Calculated properties

compound & symmetry & functional & remark & volume [Å³ per atom] & experiment \\
\hline
tetragonal Zr$_{3}$CoZn$_{2}$ & P4/mmm & PET-OMat-S (machine-learned potential) & not the ground state & 18 & - \\
rhombohedral Cd$_{7}$S$_{6}$Se & R3m & r²SCAN+D3(BJ) & - & 25 & - \\
CaAuB & P-6m2 & PBEsol & - & 18 & - \\
columbite-type SnO$_{2}$ & - & PBEsol & - & 12 & SnO2 (P42/mnm): volume = 11.97 Å³/atom (diffraction) \\